SnC [P63mc, no. 186], under uniaxial strain of +1.5% in the [1-100] direction / PET-OMat-S (machine-learned potential) / volume: 17 Å³ per atom
Re2WO9 [P4/mmm, no. 123] / GGA-PBEsol / volume: 14 Å³ per atom
AlNi [R-3m], +1.5% biaxial strain in the (0001) plane / PET-MAD-S 1.6 (machine-learned potential) / volume: 12 Å³ per atom [measured: unstrained AlNi (Pm-3m): volume = 11.96 Å³/atom (diffraction)]
Ga2InN3 [Cm, no. 8], -1% isotropic strain within the (001) plane / PET-OMAD-S (machine-learned potential) / volume: 13 Å³ per atom
PbCdS2O6 [Pm] / GGA-PBEsol / volume: 13 Å³ per atom
Ge5Si [P3m1, no. 156] / GGA-PBEsol / volume: 22 Å³ per atom
α-AlLi3H6 / PBE+D3(BJ) / volume: 8 Å³ per atom [measured: volume = 8.94 Å³/atom (diffraction)]
alpha-Ti, -2.4% isotropic strain within the (10-10) plane / MEAM (force field) / volume: 17 Å³ per atom [measured: unstrained Ti (P63/mmc): volume = 17.66 Å³/atom (diffraction)]
ZrHf2S5Te [P3m1, no. 156], +1.6% isotropic strain within the (0001) plane / PBE+D3(BJ) / volume: 23 Å³ per atom
PbCaF4 [R-3m, no. 166] / DFT-LDA / volume: 14 Å³ per atom
Ni3Co2Si10 [R-3m, no. 166], +0.8% isotropic strain within the (0001) plane / GGA-PBEsol / volume: 13 Å³ per atom
Mo3NbN4 [P-6m2, no. 187], -1% isotropic strain within the (10-10) plane / r2SCAN meta-GGA / volume: 10 Å³ per atom
4H-Si / Tersoff (force field) / volume: 20 Å³ per atom [measured: Si (Fd-3m): volume = 20.02 Å³/atom (298 K, diffraction)]
Zr3O [P6322] / GGA-PBE / volume: 18 Å³ per atom [measured: Zr3O (R-3c): volume = 17.83 Å³/atom (diffraction)]
SnNbO4 [P2/c, no. 13] / MACE-MPA-0 (machine-learned potential) / volume: 13 Å³ per atom
LuTaO4 [P-4m2], at 4.5 GPa / GGA-PBE / volume: 11 Å³ per atom [measured: LuTaO4 (P2/c) at ambient pressure: volume = 11.92 Å³/atom (diffraction)]
2H-SiC [P63mc, no. 186], -0.75% isotropic strain within the (0001) plane / GGA-PBE / volume: 10 Å³ per atom [measured: unstrained SiC (P63mc): volume = 10.34 Å³/atom (diffraction)]
TiSrO3 [Amm2, no. 38] / GGA-PBEsol / volume: 12 Å³ per atom [measured: TiSrO3 (Pm-3m): volume = 11.91 Å³/atom (diffraction)]
Nb3Ta3As2P4 [Cm, no. 8] / PET-OMAD-S (machine-learned potential) / volume: 16 Å³ per atom
Cu6Au [R-3m, no. 166] / EAM (force field) / volume: 13 Å³ per atom
Co3IrSi4 [R3, no. 146] / MACE-MPA-0 (machine-learned potential) / volume: 11 Å³ per atom
wurtzite CdTe [P63mc] / PET-OMAD-S (machine-learned potential) / volume: 34 Å³ per atom [measured: CdTe (F-43m): volume = 34.01 Å³/atom (diffraction)]
CuNiCo [C2, no. 5], -1.5% isotropic strain within the (010) plane / GGA-PBEsol / volume: 11 Å³ per atom
CdZnTe2 [P-4m2, no. 115], pressurized to 1.5 GPa / GGA-PBEsol / volume: 31 Å³ per atom